DFT results

PBEsol predicts that CoRu (Cm, #8) (uniaxial strain ε = -1.5% along [001]) has a mean atomic volume of 11.7 Å³ per atom.

GW (G₀W₀@LDA) predicts that Cs3Bi (Fm-3m) (at 2 GPa) has a theoretical E_g of 1.36 eV. Experiment gives Cs3Bi (phase not stated) at ambient pressure a band gap of 0.5 eV.

SevenNet-0 (machine-learned potential) predicts that PbSnSe2 (Pmn21, #31) (remark: doubtful: it includes the strain energy of another functional's geometry) has an enthalpy of formation of -0.49 eV/atom.

PBEsol gives MnS2 (Pnma, #62) (+0.8% biaxial strain parallel to (001)) a mean atomic volume of 15.8 Å³ per atom. In the lab, unstrained MnS2 (Pa-3) shows a volume of 18.76 Å³/atom (diffraction).

PBEsol predicts that Y2InGaO6 (P-6m2) has a hole conductivity effective mass (directional harmonic mean) of 1.151 m0.

GLLB-SC predicts that ordered Mg0.5Zn0.5S5 (C2/m, #12) has an electron effective mass of 2.21 m0.

PET-OMat-S (machine-learned potential) gives a sheet of Bi2Te2S (uniaxial ε = +3.6% along the shortest lattice translation) an E_strained − E_unstrained of 6.716 meV atom⁻¹ and a σ_2D (uniaxial, tensile positive) of 1.802 N/m.

PBE+D3(BJ) predicts that Se (Pmma, #51) (+1.5% biaxial strain parallel to (001)) (remark: doubtful: it relaxed to a cell whose proportions differ from the given one's by over 8%; without LO-TO splitting) has a highest Γ-point phonon frequency of 173 1/cm. In experiments on unstrained Se (P3221), the highest zone-centre phonon is 237 cm⁻¹ (Raman-active A1 mode).

SevenNet-l3i5+D3(BJ) (machine-learned potential) predicts that HfZr3S8 (P-42m) (at 1.5 GPa) has a mean atomic volume of 20.1 Å³ per atom.

r2SCAN predicts that Ba2SrTi3O9 (Cmmm) (+2.4% uniaxial strain along [100]) has a theoretical E_g of 2.09 eV.

LDA gives PbSiN2 (P3m1, #156) (remark: doubtful) an electron effective mass of 0.53 m0.

r2SCAN predicts that RhLaSi3 (I4mm, #107) has a density of states within about 0.2 eV of the Fermi energy of 0.335 states/eV per atom.